Benchmark for Ca3AlSb3 (Pnma)

Bulk modulus
- measured: 39.1 GPa (speed of sound)
- calculated, r2SCAN+rVV10: 43 GPa
- calculated, DFT (r2SCAN): 41 GPa

Density
- measured: 4.14 g/cm³ (theoretical density from unit cell)
- calculated, hybrid DFT (HSE06): 4.09 g/cm³
- calculated, DFT (r2SCAN): 4.09 g/cm³
- calculated, r2SCAN+rVV10: 4.15 g/cm³

Longitudinal speed of sound
- measured: 4.17 km/s (polycrystal, 300 K, ultrasonic)
- calculated, r2SCAN+rVV10: 4.39 km/s